{"formula": "NaCl-type RbI", "xc": "LAK", "v_L [km/s]": 2.48, "transverse acoustic velocity [km/s]": 1.32, "θ_D [K]": 110, "lab value": "longitudinal speed of sound 2.25 km/s (at 298 K), transverse speed of sound 1.179 km/s (NaCl structure, polycrystal, derived from elastic constants and density, VRH average), Debye temperature 103 K"}